DFT results

KTaO3 (space group Pm-3m), Ru substituting for Ta, 1 in 8 | r2SCAN | a-axis length 3.978 Å | doped-site bond distance d_avg, averaged over the 6 nearest neighbours 1.972 Å | relative change in volume per atom -0.895 %
Ba3Sc2WO9 (space group P-3m1), neutral Ba vacancy defect (site 1 of 2), 30-atom supercell | PBEsol | net magnetic moment of the simulation cell (spin only) 2 Bohr magnetons | largest on-site spin moment 0.349 Bohr magnetons
MgVO3 (space group Cmcm), substitutional Na impurity at the Mg site, 1 of 6 replaced | r2SCAN+D3(BJ)-ATM | net magnetic moment of the simulation cell (spin only) 5 Bohr magnetons | largest on-site spin moment 0.732 Bohr magnetons
CaScCu2Ge2 (space group P-3m1), (11-20) surface, 8.4 Å film | LDA | average DOS within approximately ±0.2 eV of the Fermi level 0.478 states/eV per atom
Ga3PAs2 (space group C222), neutral P vacancy defect, relative to the pure elements, supercell of 24 atoms | SevenNet-l3i5 (machine-learned potential) | ΔEf 2.81 eV
Mg2ScCu9 (space group C2/m), neutral Cu vacancy defect (site 3 of 3), 36-atom supercell | HSE06 | average DOS within approximately ±0.4 eV of the Fermi level 0.356 states/eV per atom
PbCl2-type CaF2 | SOGGA11-X | calculated largest eigenvalue gap in the neighborhood of the Fermi level 12.21 eV | calculated electronic gap between occupied and empty levels 12.21 eV; vs experiment: CaF2 (Fm-3m): band gap = 12.1 eV (bulk)
Pd3Au3Ag3InSn5 (space group R3) | r2SCAN | volume per atom 20.5 Å³/atom
GaSn2Sb(110) surface (space group I-42d), 11.2 Å thick film | PBEsol | surface energy σ 0.60 J m-2
CrMn2Co (space group Fm-3m), Fe substituting for Co, 1 in 8 | r2SCAN (remark: doubtful) | ΔE_sub 0.83 eV
Ca3Ga5 (space group P21/m) | WC | average DOS within approximately ±0.4 eV of the Fermi level 0.322 states/eV per atom
KCd2Zn2As3 (space group R-3m) | HSE06 | calculated largest eigenvalue gap in the neighborhood of the Fermi level 0.525 eV | calculated electronic gap between occupied and empty levels 0.525 eV
Hf2Se3 (space group R-3) | LDA | average DOS within approximately ±0.4 eV of the Fermi level 0.429 states/eV per atom
Ta2Mo2SSe7 (space group Pm), substitutional I impurity at the Se site (site 4 of 7), 1 of 14 replaced | optB88-vdW | average DOS within approximately ±0.4 eV of the Fermi level 0.451 states/eV per atom
B3P2As (space group Pmm2), substitutional Si impurity at the B site (site 2 of 4), 1 of 12 replaced | r2SCAN | a-axis length 3.309 Å | unit-cell edge length b 9.984 Å | c 4.641 Å | doped-site bond distance d_avg, averaged over the 4 nearest neighbours 2.210 Å | relative change in volume per atom 3.930 %
Ta5BGe3 (space group P63/mcm), neutral Ta vacancy defect (8-fold site), 36-atom supercell | r2SCAN | mean radial displacement of the defect's first coordination shell (positive outward) -0.116 Å | displacement d_max of the most displaced host atom 0.128 Å
Ag2Cu7 (space group R-3), Au substituting for Cu (next to 6 Ag and 6 Cu), 1 in 28 | SOGGA11 | average DOS within approximately ±0.4 eV of the Fermi level 0.305 states/eV per atom
LuCuAs2 (space group P4/nmm), (100) surface, 5.7 Å film | r2SCAN | surface energy σ 1.34 J m-2
Sr5Sn2(001) surface (space group C2/c), 12.6 Å thick film | r2SCAN | work function Φ 3.04 eV
Ti2Ni (space group I4/mcm), neutral Ni-on-Ti antisite, 24-atom cell | r2SCAN | average DOS within approximately ±0.4 eV of the Fermi level 1.268 states/eV per atom
PbSn5Te6 (space group C2/m), Sb substituting for Te (site 1 of 2), 1 in 18 | HSE06 | calculated electronic gap between occupied and empty levels 0.000 eV
WRhPt(110) surface (space group I4mm), 9.7 Å thick film | r2SCAN+rVV10 | average DOS within approximately ±0.2 eV of the Fermi level 0.992 states/eV per atom
beta-UCdO4, neutral O vacancy defect (3-fold site), 24-atom supercell | PBEsol (remark: doubtful) | largest on-site spin moment 0.625 Bohr magnetons
Ti5Te4 (space group I4/m), substitutional Li impurity at the Ti site (7-fold site), 1 of 15 replaced | PBEsol | average DOS within approximately ±0.4 eV of the Fermi level 0.865 states/eV per atom
TaCuGe(001) surface (space group Pnma), 3.7 Å thick film | HSE06 | average DOS within approximately ±0.2 eV of the Fermi level 0.555 states/eV per atom
TaWN2(110) surface (space group Cmc21), 12.2 Å thick film | r2SCAN+SOC (remark: doubtful: it includes the strain energy of another functional's geometry) | surface energy σ 2.31 J m-2
YTaO4 (space group I41md) | HSE06 | calculated E_gap 4.90 eV; vs experiment: YTaO4 (P2/c): optical gap = 5.1 eV (at an unstated temperature, from absorption and luminescence, on a powder)
CaMg2AsSb (space group P3m1), neutral Ca on the Mg site (4-fold site), relative to the pure elements, supercell of 45 atoms | r2SCAN | ΔEf -0.19 eV
Be2Zn4TeSe5 (space group Cm) | PBE0+SOC | calculated E_gap 2.75 eV
La5Ag2Sb (space group I4/mcm), substitutional Li impurity at the Ag site, 1 of 8 replaced | vdW-DF2 | average DOS within approximately ±0.4 eV of the Fermi level 1.383 states/eV per atom
Y3Cu2(100) surface (space group Cmmm), 4.4 Å thick film | PBEsol | surface energy σ 1.19 J m-2
WMo2Se3Te3 (space group Cm) | HSE06+D3 | calculated E_gap 1.38 eV